Simulation summary

[vdW-DF-C09] Zr3Nb3N4O6 [Amm2] (remark: doubtful: the average over energy may be far from the value at the Fermi level itself, and can even change the other way): density of states within about 0.4 eV of the Fermi level = 0.391 states/eV per atom
[MACE-MPA-0 (machine-learned potential)] monoclinic BaBiO3 [C2/m]: volume = 17.2 Å³ per atom; vs experiment: volume 16.51 Å³/atom (diffraction)
[r2SCAN+SOC] Zr4HfAlN6 [C2/m], biaxially strained by -0.5% in the (001) plane: calculated band gap = 0.00 eV
[HSE06] Cu2B2S3Se [Pc]: onset of strong absorption (10 per μm) = 3.760 eV, reflectance at 589 nm = 23.34 %, refractive index at 589 nm = 2.869, extinction coefficient at 589 nm = 0.000, refractive index at 193 nm = 2.088, extinction coefficient at 193 nm = 1.538
[PBEsol] Sc2Pd2Sn [P4/mbm]: bulk modulus = 114 GPa
[HSE06] Sr4ZnCdSn4O2S12 [P-4], on the lattice of Sr4ZnCdGe4O2S12: bulk modulus = 57 GPa
[PBEsol] LaRh2O6 [P-31m]: volume = 13.2 Å³ per atom
[r2SCAN+rVV10] Co2PdSi2 [P4/mbm]: calculated band gap = 0.00 eV
[HSE06] Sr3AlO4F [I4/mcm]: calculated smallest direct gap = 6.280 eV
[r2SCAN] TlInZn2Bi2 [Cm]: density of states within about 0.4 eV of the Fermi level = 0.381 states/eV per atom
[r2SCAN] GdPt3Ge [P4mm]: bulk modulus = 132 GPa
[PBEsol] GaAlSTeSe [P1], biaxially strained by -1.5% in the (100) plane: volume = 25.3 Å³ per atom
[MS-B86bl] YRu4Pb6 [I-42m], on the lattice of YRu4Sn6: density of states within about 0.4 eV of the Fermi level = 0.621 states/eV per atom
[PBEsol] Ti3MoCu4 [R-3m]: volume = 13.8 Å³ per atom
[LDA] Ti5Si3 [P63/mcm]: density of states within about 0.4 eV of the Fermi level = 0.739 states/eV per atom
[HSE06+D3] PS3F [Pc]: volume = 24.0 Å³ per atom
[AM05] RuAl2 [Fddd], uniaxial [010] strain of +2.4%: energy relative to the unstrained cell = 7.273 meV/atom, uniaxial stress, positive in tension = 6.919 GPa
[PET-OMat-S (machine-learned potential)] Ca2MgCo2 [Immm]: formation energy = 0.14 eV per atom
[RPA@r2SCAN] NaScTe2 [R-3m]: formation energy = -1.42 eV per atom
[r2SCAN] Pd4Cu3Sn2 [C2/m], biaxially strained by +1% in the (100) plane: lattice constant a = 8.185 Å, lattice constant b = 4.118 Å, lattice constant c = 8.282 Å, density = 10.40 g/cm³, mean distance to the nearest neighbour = 2.650 Å, shortest distance from Sn to its first shell of neighbours = 2.680 Å
[HSE06] La4Ag3Au [P4/mmm]: calculated band gap = 0.00 eV
[r2SCAN] Ti2Ir3CuSi4 [P-4m2]: bulk modulus = 187 GPa
[PBEsol] RuPt [P4/mmm], +2.25% shear strain between [001] and [100] (remark: without LO-TO splitting): highest zone-center phonon = 216 cm⁻¹
[CHGNet 0.3.0 (machine-learned potential)] YNi2TaO6 [R3], on the lattice of ScNi2TaO6: elastic constant C44 = 56.80 GPa, Poisson's ratio (Hill average) = 0.392, longitudinal speed of sound in a polycrystal = 5.817 km/s, transverse speed of sound in a polycrystal = 2.453 km/s, elastic Debye temperature = 369.6 K